How well do first-principles methods describe C10H8N6 (P21)?

Volume: calculated: HSE06+D3 10.51 Å³/atom; rVV10 10.06 Å³/atom; r2SCAN+rVV10 9.3 Å³/atom; r2SCAN+D3(BJ) 10.22 Å³/atom; LDA 9.593 Å³/atom | measured: 9.85 Å³/atom (296 K, diffraction); 10.59 Å³/atom (172 K, diffraction)